Cu$_{6}$AgPt [P4/mmm, No. 123] by DFT-HSE06 => volume per atom 13.1 A^3/atom
Au [Fm-3m] by MS0 => volume per atom 16.8 A^3/atom [measured: volume = 16.96 Å³/atom (diffraction)]
H5NBr2 [Imm2] by HSE06+D3 => volume per atom 16.2 A^3/atom
In4AlN5 [R3m] by DFT-HSE06 => volume per atom 14.4 A^3/atom
Al$_{2}$V$_{3}$Nb$_{3}$ [I4mm, No. 107] by HSE03 => volume per atom 15.6 A^3/atom
V$_{2}$WTiGe$_{2}$ [P4mm, No. 99] by DFT-PBEsol => volume per atom 14.4 A^3/atom
Ga$_{2}$B$_{2}$N$_{2}$SbAs [Cm, No. 8] by DFT-PBEsol => volume per atom 13.8 A^3/atom
Ti$_{2}$HfSc$_{3}$P$_{6}$ [C2/m, No. 12] by DFT-PBEsol => volume per atom 16.8 A^3/atom
Al$_{2}$NiRuTi$_{2}$ [P$\bar{6}$m2, No. 187] by DFT-PBEsol => volume per atom 14.1 A^3/atom
RhNaS$_{2}$ [R$\bar{3}$m, No. 166] by r2SCAN+D3(BJ)-ATM => volume per atom 17.4 A^3/atom
ThAg$_{2}$K$_{2}$S$_{4}$ [C2/m, No. 12] by DFT-r2SCAN => volume per atom 25.3 A^3/atom
Ga$_{3}$AlN$_{4}$ [P$\bar{4}$3m, No. 215] by DFT (LDA) => volume per atom 10.9 A^3/atom